Simulation summary

crystal, symmetry, case, theory, remark, computed minimum direct band gap [eV], measured
rock-salt BaS, -, "(110) face, 11.4 Å thick film", PBE0@PBE, -, 3.324, "bulk BaS (NaCl structure, Fm-3m): smallest direct gap = 3.94 eV (2 K, at X)"
Ga2TeSe, "R3m, no. 160", -, HSE06@PBE, "doubtful: the step to a band edge, which was taken from another method's bands, may not hold here", 0.639, "GaTe0.5Se0.5 (alloy, monoclinic, C2/m): band gap = 1.8 eV (nanostructure, photoluminescence)"
PbS, -, "film, in (110) orientation,, ca. 8 Å thick, outermost lead exchanged for tin", HSE06, -, 1.838, -
4H-SnS2, -, "atomically thin sheet, 4-layer-thick film", LDA (VWN), -, 1.351, "bulk SnS2 (CdI2 type (C6), P-3m1): smallest direct gap = 2.88 eV (direct transition, optical absorption)"
AlBN2, P3m1, "(11-20) surface, 8.6 Å film", rVV10, -, 2.562, -
Sn4S5Se3, "P3m1, no. 156", -, r²SCAN+rVV10, -, 1.282, "SnS1.25Se0.75 (alloy, P-3m1): optical gap = 1.71 eV (300 K, piezoreflectance)"
altaite (PbTe), -, "(001) face, 9.6 Å thick film", PBE, -, 0.799, "bulk PbTe (rocksalt, Fm-3m): smallest direct gap = 0.32 eV (300 K)"
GeS2, "P3221, no. 154", "(10-10) face, 11.5 Å thick film", r2SCAN, -, 2.334, -
Zr2N2O, "Pnma, no. 62", "(001) face, 4.2 Å thick film", PBEsol, -, 1.134, -
In2SeS, "P-3m1, no. 164", "atomically thin sheet, 2-layer-thick film", HSEsol, -, 2.031, -
TiSiO4, "Cmmm, no. 65", -, LDA, -, 0.961, -
PtP2SnSe6, "C2, no. 5", -, HSE06@PBE, -, 1.312, -
cubic BAs, -, "(110) face, 16.9 Å thick film", PBEsol, -, 1.449, "bulk BAs (zinc blende, F-43m): smallest direct gap = 4.12 eV (300 K, spectroscopic ellipsometry)"
SbAsO4, "P21/m, no. 11", -, r²SCAN+D3(BJ), -, 3.967, -
Zn2SSe, "P3m1, no. 156", -, HSE06@PBE, -, 2.416, -
rock-salt LiCl, "Fm-3m, no. 225", "(001) face, 12.8 Å thick film", LDA, -, 5.945, "bulk LiCl (rock-salt, Fm-3m): band gap = 9.5 eV (approximate)"
4H-CdI2, "P63mc, no. 186", "atomically thin sheet, 1L", HSE06@PBE, -, 3.543, "CdI2 (P63mc): smallest direct gap = 3.8 eV (at an unstated temperature, by optical reflectivity, on a single crystal)"
ScLiO2, "P41212, no. 92", "(001) face, 4.9 Å thick film", PBEsol, -, 3.265, -
RbO, "Immm, no. 71", "(010) face, 11.9 Å thick film", HSE06@PBE, -, 2.679, -
Zn4MgS5, "R3m, no. 160", -, PBE, -, 2.163, -
rock-salt AgCl, Fm-3m, "(001) surface, 14.0 Å film", LDA, -, 2.106, bulk AgCl (Fm-3m): smallest direct gap = 5.15 eV
wurtzite MgSe, -, "(11-20) face, 6.3 Å thick film", r²SCAN+D3(BJ), -, 3.427, "bulk MgSe (zinc blende, F-43m): band gap = 4.05 eV (300 K)"
NbTaO5, "P21/m, no. 11", "(010) face, 5.8 Å thick film", HSE06@PBE, -, 4.514, -
beta-ZnP2, P21/c, "(001) surface, 7.4 Å film", HSE06@PBE, "doubtful: the step to a band edge, which was taken from another method's bands, may not hold here", 0.658, "bulk ZnP2 (beta, monoclinic, P21/c): band gap = 1.6 eV (exciton optical spectroscopy)"